Simulation summary

Formula; Space group; System; lab value; Functional; Remark; Magnetization M [μB per atom]
Mn2Au; I4/mmm; -; -; DFT (PBEsol); not the ground state; 2.30
Ca2AsVO6; I4/m, tetragonal; on the lattice of Ca2SbVO6; -; DFT-LDA; -; 0.17
L10 iron platinum; P4/mmm, tetragonal; at 1.5 GPa; FePt (P4/mmm) at ambient pressure: net moment 1.7 μB/atom; WC; -; 1.67
RuMn; Pm-3m, cubic; -; -; DFT-LDA; -; 1.50
Cr2HF; P-4m2, tetragonal; at 3 GPa; -; DFT (PBEsol); not the ground state; 1.02
InMn2Mg3; Fd-3m, cubic; -; -; DFT (PBE); -; 1.15
Cr2O3 (chromia); R-3c, rhombohedral; at 7.5 GPa; -; rev-vdW-DF2; -; 0.00
BeFe2V; Fm-3m, cubic; -; -; DFT-LDA; -; 0.16
Au4V; I4/m, tetragonal; -; saturation moment per atom 0.184 μB (Ni4Mo type); DFT (PBE); not the ground state; 0.40
Sn4Cu5Co3Ca3; Cc, monoclinic; -; -; DFT (PBE); -; 0.00
Fe2O3; R-3c; -3% biaxial strain in the (0001) plane; unstrained Fe2O3 (α (hematite), R-3c): saturation moment per atom 0.002 μB (in a saturating field, along perpendicular to [111], weak ferromagnetic moment of canted antiferromagnet); r2SCAN meta-GGA; -; 0.40
FePd (iron palladium); R-3m, rhombohedral; -; Fe0.5Pd0.5 (alloy, Fm-3m): saturation moment per atom 1.604 μB; DFT (PBE); -; 1.62
SnFe2BaO6; R32, rhombohedral; -; -; DFT (PBEsol); -; 0.62
cubic calcium ruthenium trioxide; Pm-3m, cubic; -; -; rSCAN; -; 0.41
NiCoFeHf; Pmm2, orthorhombic; -; -; vdW-DF-cx; -; 0.90
CoCdO3; Pm-3m, cubic; -; -; LAK; doubtful; 0.56
MnNi2V3O9; Cmc21; -; -; PBE+U; -; 0.80
RuIrCo2; C2/m; +0.8% uniaxial strain along [010]; -; DFT (PBEsol); -; 0.65
MnHg3; P4/mmm; -; -; LAK; -; 0.00
CuErAs2; P4/nmm, tetragonal; -; -; DFT (PBE); not the ground state; 0.66
B2 AuGd; -; at 4 GPa; -; DFT (PBE); -; 3.55
NbRuBa2O6; P4/mmm, tetragonal; +1% uniaxial strain along [110]; -; LAK; -; 0.11
YNiO3 (yttrium nickelate); Pnma, orthorhombic; -; -; HSE03; -; 0.20
CrHf5N6; P4/mmm, tetragonal; -; -; DFT (PBE); -; 0.22